According to r2SCAN, monoclinic cobalt nickel silicide (Co$_3$Ni$_2$Si$_{10}$) (C2/m, No. 12) (-1% uniaxial strain along [100]) has a computed VBM–CBM gap of 0.00 eV.
According to HSE06, cubic BaTiO$_3$ (Pm$\bar{3}$m, No. 221) has a computed VBM–CBM gap of 3.06 eV. In the lab, it shows a band gap of 3.41 eV (thermal gap from high-temperature equilibrium conductivity (above 600 C), conductivity minimum vs PO2).
At the HSE06@PBE level, perovskite KZnF3 (Pm-3m) (-2.25% uniaxial strain along [001], other dimensions held) shows a computed VBM–CBM gap of 6.34 eV.
At the HSE06 level, orthorhombic In$_2$AlAs$_2$Sb (Imm2, No. 44) shows a computed VBM–CBM gap of 0.69 eV.
At the HSE03 level, a sheet of Mo2S3Se shows a computed VBM–CBM gap of 2.06 eV.
According to HSE06@PBE, orthorhombic Ge$_2$N$_2$O (Cmc2$_1$, No. 36) has a computed VBM–CBM gap of 4.29 eV.
At the HSE06@PBE level, orthorhombic Si$_3$GeO$_8$ (Pmmm, No. 47) shows a computed VBM–CBM gap of 6.12 eV.
At the PBEsol0 level, rhombohedral yttrium scandium indium nitride (YScIn$_2$N$_4$) (R$\bar{3}$m, No. 166) (-3% uniaxial strain along [11-20]) shows a computed VBM–CBM gap of 3.41 eV.
At the PBE+D3(BJ) level, tetragonal In-Bi compound InBi (P4/nmm, No. 129) (+2.4% uniaxial strain along [001]) shows a computed VBM–CBM gap of 0.00 eV.
At the PBE level, ZnV2Se4 (Fd-3m) shows a computed VBM–CBM gap of 0.00 eV.
At the HSE06@PBE level, monoclinic indium gallium aluminum oxide (In$_2$GaAlO$_6$) (Cm, No. 8) shows a computed VBM–CBM gap of 3.36 eV.
According to PBEsol, maricite NaMnPO$_4$ (-1.5% biaxial strain in the (100) plane) (remark: not the ground state) has a computed VBM–CBM gap of 1.92 eV. In experiments on unstrained NaMnPO4 (Pnma), the band gap is 5.18 eV (powder, UV-vis absorption).